When tetragonal BaCa$_3$Te$_4$ (P4/mmm) (external pressure of 2 GPa) is calculated with DFT-LDA, the volume is 32 Å³ per atom.

When tetragonal diplatinum silicide (Pt$_2$Si) (I4/mmm) is calculated with r2SCAN meta-GGA, the volume is 15 Å³ per atom. As measured, it has a volume of 15.49 Å³/atom (diffraction).

When monoclinic In$_2$AlGaP$_3$As (Cm) (biaxial ε$_∥$ = +0.5%, (010) plane) is calculated with DFT (PBEsol), the volume is 23 Å³ per atom.

We ran r2SCAN meta-GGA on tetragonal Mg$_4$NbO$_5$ (I4/m) and found that its volume is 10 Å³ per atom.

We ran r2SCAN meta-GGA on monoclinic CsRbK$_2$Br$_4$ (P2/m) and found that its volume is 41 Å³ per atom.

We ran vdW-DF2 on monoclinic Re$_3$S$_2$SeTe$_3$ (Cm) (external pressure of 6 GPa) and found that its volume is 22 Å³ per atom.

We ran DFT (PBEsol) on rhombohedral Au$_2$AgAl (R$\bar{3}$m) and found that its volume is 17 Å³ per atom.

We ran PET-OMat-S (machine-learned potential) on tetragonal CdSiBi$_2$ (I$\bar{4}$2d) (under uniaxial strain of +1% in the [100] direction) and found that its volume is 35 Å³ per atom.